Within DFT (r2SCAN), BaCu2Se2 (I4/mmm) (no spin) is found to have a density of 6.52 g/cm³ and a cohesive energy of 4.00 eV/atom.
La2LiAsO6 (R-3, rhombohedral) was studied in G0W0 with the Bethe-Salpeter equation (from r2SCAN), where its energy of the lowest direct exciton by G0W0 and the Bethe-Salpeter equation equals 6.82 eV and its calculated binding energy of the exciton that the optical gap counts equals 0.45 eV.
Within evGW0 from r2SCAN, LiBO2 (P41212) is found to have a least direct gap by evGW0 of 11.53 eV. Measurements on LiBO2 (P21/c) find an optical gap of 7.56 eV (vacuum-UV transmission cutoff).
Within DFT (r2SCAN), LiPN2 (Pna21, orthorhombic) is found to have a formation energy of -1.0 eV/atom.
Li3AuO3 (C2/m) was studied in DD-r2SCANH with spin-orbit coupling, where its calculated band gap equals 4.8 eV.
Within DD-r2SCANH with spin-orbit coupling, In2ZnLiP3 (I-4m2, tetragonal) is found to have an excess of the least direct gap over the band gap by DD-r2SCANH of 0.00 eV.
Eu3GeS4Br2 (R3, rhombohedral) was studied in r2SCAN+rVV10, where its formation energy equals -1.7 eV/atom.
TiCrBr6 (P-31c, trigonal) was studied in r2SCAN+rVV10, where its density equals 4.36 g/cm³, its energy above competing phases equals 5 meV/atom and its cohesive energy equals 3.45 eV/atom.
Within r2SCAN+D4, C2P8S8 (P-1, triclinic) is found to have a density of 2.16 g/cm³ and an energy above competing phases of 128 meV/atom.
Ba2B3O4F5 (P21, monoclinic) was studied in DFT (r2SCAN), where its volume equals 12 Å³/atom.
Within DFT (r2SCAN), La2Cr3O9 (C2/m) is found to have a largest atomic moment of 1.64 μB, a magnetisation of 0.00 T and a size of the spin polarisation at Fermi level of 0.0 %.
AgTi2Si (P4/mmm, tetragonal) was studied in DFT (r2SCAN), where its volume equals 15 Å³/atom.